DFT results

Q: What does HSE06@PBE give for GaI3O9 (space group P6_3) (+3.6% (0001) biaxial strain)?
A: The calculated band gap is 4.78 eV.
In the lab, unstrained GaI3O9 (P63) shows a band gap of 3.94 eV (powder, optical measurement).

Task: estimate the PBE0 result for antifluorite Mg2Ge.
Answer: calculated band gap 1.18 eV
In experiments on it, the band gap is 0.57 eV.

Q: What does HSE06@PBE give for PdRb2Te2 (space group Immm) (+3% (001) biaxial strain)?
A: The calculated band gap is 0.89 eV.

Task: estimate the DFT (LDA) result for BaSrTi2O6 (space group Fm-3m) (remark: doubtful: the cells may differ in a second way, such as a distortion that only some of them made, so their differences needn't come from the stated change).
Answer: calculated band gap 1.69 eV
Experiment gives Ba0.5Sr0.5TiO3 (alloy, Pm-3m) an optical gap of 3.96 eV (film).

Q: What does HSE06@PBE give for ordered Ge0.5Si0.5O2 (space group Cmmm) (under biaxial strain of +3% in the (001) plane, other dimensions fixed)?
A: The calculated band gap is 4.37 eV.

Q: What does TPSS give for Cd2V2O7 (space group Fd-3m)?
A: The calculated band gap is 1.49 eV.

Q: What does GW (G0W0 from LDA) give for Mg2Br3I (space group P3m1) (at 2 GPa)?
A: The calculated band gap is 4.73 eV.

Task: estimate the PW91 result for SnTiSr2O6 (space group Fm-3m) (in the Sr2ZrSnO6 lattice).
Answer: calculated band gap 2.63 eV

Task: estimate the GW (G0W0 from LDA) result for B3PAsSb (space group P3m1).
Answer: calculated band gap 1.09 eV

Q: What does revPBE give for a sheet of WMoS4 (on the lattice of WMoSe4)?
A: The calculated band gap is 0.76 eV.

Q: What does DFT-HSE06 give for TiHfSrBaO6 (space group F-43m)?
A: The calculated band gap is 3.96 eV.

Q: What does DFT-PBE give for HfGeO4 (space group P2/c) (remark: doubtful)?
A: The calculated band gap is 3.73 eV.

Q: What does r2SCAN+rVV10 give for B2 AlRu (-1% (001) biaxial strain)?
A: The calculated band gap is 0.00 eV.
Experiment gives unstrained AlRu (Pm-3m) a band gap of 0 eV (metallic, no gap).

Task: estimate the DFT-PBE result for lithium niobate-type ZnGeO3 (-1% (10-10) biaxial strain).
Answer: calculated band gap 1.44 eV

Q: What does DFT (LDA) give for ordered WS0.5Se1.5 (space group P3m1)?
A: The calculated band gap is 0.74 eV.

Q: What does DFT-PBEsol give for V3Ti3GeSi2 (space group P-6) (in the Ti3Co3GeSi2 lattice)?
A: The calculated band gap is 0.00 eV.